Crystal	Space group	Case	Functional	Remark	Result	measured
Al$_3$Au	No. 221	-	DFT-PBEsol	-	crystallographic density D$_x$ 7.139 g/cm³; mean nearest-neighbour distance 2.838 Å; cell length a 4.013 Å; average of the 12 shortest interatomic distances from the Al site 2.838 Å	-
CoCrO$_4$	No. 62	shear strain of +4.5% between the [001] and [100] directions	PET-OMat-S (machine-learned potential)	-	strain energy 2.319 meV/atom; tangential stress 1.266 GPa	-
MoRe$_2$Ti	No. 225	-	PET-OMat-S (machine-learned potential)	-	heat of formation -0.30 eV atom⁻¹	-
GeIn$_2$O$_7$Si	No. 8	(100) in-plane biaxial strain of +0.8%	DFT-PBEsol	-	cell length a 6.547 Å; length of lattice vector b 8.840 Å; unit-cell parameter c 4.887 Å; crystallographic density D$_x$ 5.314 g/cm³; mean nearest-neighbour distance 1.767 Å; shortest Ge–neighbor distance in the first coordination shell 1.756 Å	-
PtCu3As2	P-4m2	-	WC	-	atomic volume 14.8 Å3/atom	-
zinc-blende AlAs	F-43m	-4.5% biaxial strain in the (001) plane	PBE0@PBE	-	calculated E$_g$ (direct) 3.407 eV	unstrained AlAs (F-43m): smallest direct gap 3.13 eV (Gamma-Gamma)
As$_6$Ga$_5$In	No. 156	under uniaxial strain of -3% in the [0001] direction	PBEsol0	-	calculated band gap 1.47 eV	-
V4WCN4	P3m1	-	PET-OMat-S (machine-learned potential)	-	atomic volume 9.1 Å3/atom	-
1T-HfS$_2$	No. 164	-	PBE+D3(BJ)	-	calculated E$_g$ (direct) 1.791 eV	-
AlGaN$_2$	No. 156	under uniaxial strain of -1% in the [1$\bar{1}$00] direction	DFT (LDA)	-	atomic volume 10.6 Å3/atom	-
F$_{11}$Hf$_2$MnTl	No. 12	-	DFT-r2SCAN	-	magnetization M 0.33 μ_B/atom	-
K$_4$O$_4$Pb	No. 2	at p = 0.5 GPa	DFT-r2SCAN	-	cell length a 6.562 Å; length of lattice vector b 6.567 Å; unit-cell parameter c 9.839 Å; crystallographic density D$_x$ 3.831 g/cm³; mean nearest-neighbour distance 2.338 Å; shortest O–neighbor distance in the first coordination shell 2.074 Å	K4O4Pb (P-1): a = 6.586, b = 6.584, c = 9.866 Å (diffraction, on the paper's own axes)
InO$_3$Sc	No. 155	under uniaxial strain of +1% in the [1$\bar{1}$00] direction	DFT-PBE	-	calculated band gap 2.93 eV	-
AlGaInO$_6$Sc	No. 8	(001) in-plane biaxial strain of -1.5%	DFT-PBE	-	atomic volume 12.0 Å3/atom	-
Ge$_3$SiSn$_4$	No. 156	(0001) in-plane biaxial strain of -1.5%	PBE+rVV10L	-	density of states N(E) averaged over approximately E$_F$ ± 0.2 eV 0.132 states/eV per atom	-
MoReS$_4$	No. 187	at p = 3 GPa	rev-vdW-DF2	-	relative change in volume ΔV/V$_0$ -5.422 %	-
BaO$_6$SrZr$_2$	No. 25	under uniaxial strain of +3% in the [001] direction	DFT-PBEsol	-	cell length a 4.121 Å; length of lattice vector b 8.238 Å; unit-cell parameter c 4.298 Å; crystallographic density D$_x$ 5.729 g/cm³; mean nearest-neighbour distance 2.184 Å; shortest O–neighbor distance in the first coordination shell 2.024 Å	-
CdZnSSe	P3m1	-1% biaxial strain in the (0001) plane	DFT-PBE	-	wavenumber of the lowest-lying optical phonon at the Brillouin zone centre (negative if imaginary) 46.29 1/cm	-
half-Heusler FeSbTa	-	under uniaxial strain of +1.5% in the [110] direction	GLLB-SC	-	calculated E$_g$ (direct) 2.283 eV	-
α-Si3N4	P31c	-	HSE06@PBE	-	calculated band gap 6.14 eV	optical gap 5.6 eV (powder, diffuse reflectance edge)
C$_4$GeSn$_5$	No. 160	-	vdW-DF-C09	doubtful: it includes the strain energy of another functional's geometry	heat of formation 0.80 eV atom⁻¹	-
Ti2Nb2VN5	I4mm	-	PET-OMat-S (machine-learned potential)	-	bulk modulus B$_0$ 272 GPa	-
AsIn$_3$P$_2$	No. 156	-	rSCAN	-	atomic volume 26.5 Å3/atom	-
TiW$_3$	No. 10	under uniaxial strain of +0.75% in the [001] direction	PET-MAD-S 1.6 (machine-learned potential)	-	atomic volume 16.0 Å3/atom	-
zinc-blende NSc	-	-	DFT-PBE	-	speed of sound (shear waves, polycrystal) 3.674 km s⁻¹; Debye temperature from elastic wave velocities 502.8 K	NSc (Fm-3m): Debye temperature 721 K
Mo4S7Se	P3m1	at 1 GPa	GFN1-xTB (tight binding)	doubtful: it relaxed to a cell whose proportions differ from the given one's by over 8%	atomic volume 17.9 Å3/atom	-
m-HfO$_2$	-	-2.25% biaxial (001) strain at constant perpendicular cell length	DFT-PBEsol	-	calculated E$_g$ (direct) 4.092 eV	unstrained HfO2 (monoclinic, P21/c): smallest direct gap 5.61 eV (powder, 300 K, diffuse reflectance)
AlMnP$_2$S$_6$	-	sheet	DFT-PBEsol	-	magnetization M 0.40 μ_B/atom	-
AsTe	No. 225	under uniaxial strain of +0.8% in the [111] direction	CHGNet 0.3.0 (machine-learned potential)	-	strain energy 0.108 meV/atom; uniaxial stress (tension positive) 0.181 GPa	-
Mn$_8$Nb$_6$Ni$_8$Si$_7$	No. 225	-	DFT-PBE	-	heat of formation -0.47 eV atom⁻¹	-
VWO5	I4mm	-	SevenNet-l3i5 (machine-learned potential)	-	atomic volume 17.6 Å3/atom	-
GaBSb2	C2/m	-	DFT-PBE	-	crystallographic density D$_x$ 6.614 g/cm³; mean nearest-neighbour distance 2.632 Å; cell length a 6.234 Å; length of lattice vector b 3.601 Å; unit-cell parameter c 7.554 Å; β angle of the conventional unit cell 106.4 deg	-